YZrIr2Al [I-4m2] (+1.2% uniaxial strain along [001]) was studied in PET-OMat-S (machine-learned potential), where its minimum optical phonon frequency ω_min at the Γ point (imaginary modes negative) equals 87.57 cm⁻¹.
the lithium indium gallium telluride Li2InGaTe4 [I-4] was studied in r²SCAN, where its formation energy from the elements equals -0.76 eV atom⁻¹.
Within r2SCAN+D3(BJ)-ATM, NaBiZr2O6 [Imm2] is found to have a minimum optical phonon frequency ω_min at the Γ point (imaginary modes negative) of 15.11 cm⁻¹, an average electronic part of the relative permittivity of 5.002 and an orientationally averaged refractive index in the long-wavelength limit of 2.236.
Within rSCAN, the gold gallium selenide AuGaSe2 [R-3m] (on the lattice of AuAlSe2) is found to have a theoretical smallest direct gap of 0.704 eV.
In the lab, LiBeP (P4/nmm) shows a volume of 13.15 Å³/atom (diffraction). LiBeP [P4/nmm] was studied in PBEsol+D3(BJ), where its atomic volume equals 12.1 Å³ per atom.
beta-As2Te3 [R-3m] (+0.8% biaxial strain in the (0001) plane) was studied in BEEF-vdW, where its minimum optical phonon frequency ω_min at the Γ point (imaginary modes negative) equals -48.72 cm⁻¹.
the lanthanum europium iron carbide LaEu3Fe4C4 [I4mm] was studied in GGA-PBEsol (remark: without LO-TO splitting), where its highest phonon wavenumber at q = 0 (without LO–TO splitting) equals 586 cm⁻¹.
Within GGA-PBEsol, the zirconium nickel phosphide ZrNi2P2 [I4/mmm] (+0.5% biaxial strain in the (100) plane) is found to have a theoretical electronic band gap of 0.00 eV.
In the lab, TiCoSb (half-Heusler, F-43m) shows a longitudinal speed of sound of 5.691 km/s (ceramic), a transverse speed of sound of 3.23 km/s (ceramic) and a Debye temperature of 417 K (from elastic constants, sound velocity measurement). Within GGA-PBEsol, the titanium cobalt antimonide TiCoSb [P4/nmm] is found to have a C33 of 280.2 GPa, a C44 of 42.91 GPa, a Poisson's ratio (Hill) of 0.322, a speed of sound (longitudinal, polycrystalline) of 5.294 km/s, a speed of sound (shear waves, polycrystal) of 2.714 km/s and a Debye temperature from elastic constants of 360.2 K.
CaLa2Zn3 [P4/mmm] was studied in HISS, where its minimum optical phonon frequency ω_min at the Γ point (imaginary modes negative) equals 65.10 cm⁻¹.
When Sn (alpha (diamond cubic), Fd-3m) is measured, the highest zone-centre phonon is 196.7 cm⁻¹ (film, 300 K, Raman mapping). alpha-Sn [Fd-3m] (+1% biaxial strain in the (110) plane) was studied in GGA-PBEsol (remark: without LO-TO splitting), where its highest phonon wavenumber at q = 0 (without LO–TO splitting) equals 181 cm⁻¹.
Within LDA (VWN), the indium aluminum nitride InAl3N4 [P3m1] (at 16 GPa) is found to have a theoretical smallest direct gap of 1.589 eV.
the Ni-Au-Ga compound Ni2AuGa [P4/mmm] was studied in GGA-PBEsol, where its minimum optical phonon frequency ω_min at the Γ point (imaginary modes negative) equals 102.5 cm⁻¹, its phonon resistivity ρph perpendicular to c at T = 300 K equals 33.07 micro-ohm cm, its 300 K lattice-scattering resistivity along c equals 24.14 micro-ohm cm, its electron-phonon coupling constant λ equals 0.136 and its electron mean free path λ (300 K) equals 11.29 nm.
Experimentally, unstrained InSn (phase not stated) has a band gap of 0 eV (a metal, no gap). InSn [P4/mmm] (+1% uniaxial strain along [100]) was studied in optPBE-vdW, where its theoretical electronic band gap equals 0.00 eV.
Within r²SCAN, the sodium thallium bismuth iodide Na2TlBiI6 [R3] is found to have an a-axis length of 8.097 Å, a c lattice constant of 22.37 Å, a density of 4.788 g/cm^3, an average nearest-neighbour interatomic distance of 3.156 Å and an avg. distance from I to its 4 NNs of 3.268 Å.
Within r²SCAN, the Hf-Pt-Zn compound Hf3PtZn2 [P-3m1] is found to have a formation energy from the elements of -0.44 eV atom⁻¹.
Within GGA-PBEsol, Al1 B1 Ga1 In1 P4 [Pm] is found to have a formation energy from the elements of -0.19 eV atom⁻¹.
Within r²SCAN, Cd1 Hg1 Mg1 Te4 Zn1 [Cm] (-3% biaxial strain in the (010) plane, other dimensions held) (remark: without LO-TO splitting) is found to have a highest phonon wavenumber at q = 0 (without LO–TO splitting) of 276 cm⁻¹.
As1 Ga4 N1 P2 [P-4m2] was studied in r²SCAN, where its theoretical electronic band gap equals 0.65 eV.
Within LDA, Cd1 Se2 Te2 Zn3 [P3m1] is found to have an atomic volume of 26.0 Å³ per atom.
Within r²SCAN, Ga2 P1 Sb1 [P3m1] (+1% uniaxial strain along [1-100]) is found to have an atomic volume of 24.5 Å³ per atom.
Within N12-SX, the cadmium magnesium platinum antimonide CdMgPtSb [F-43m] is found to have a N(E) within ~0.2 eV of EF of 0.437 states/eV per atom and an average vF of 9.005 10⁵ m/s.
Within SevenNet-l3i5+D3(BJ) (machine-learned potential), Br1 F1 I1 In1 [R3m] is found to have a minimum optical phonon frequency ω_min at the Γ point (imaginary modes negative) of 55.67 cm⁻¹.
Within SevenNet-0 (machine-learned potential), Ag1 Al1 O8 Se2 [C2/m] is found to have a bulk modulus K of 35 GPa.